MnCo2S4 (P-1); SevenNet-0 (machine-learned potential) (remark: not the ground state); elastic Debye temperature θD 369.3 K
LuIr (P63/mmc); optB88-vdW; elastic Debye temperature θD 208.2 K; vs experiment: LuIr (cubic, CsCl type, Pm-3m): Debye temperature 254.7 K (calorimetric, relaxation calorimetry)
ZrTiPt2Si2 (P-4m2); PBEsol; elastic Debye temperature θD 354.8 K
B4CO4 (I-4); PBEsol; elastic Debye temperature θD 1427 K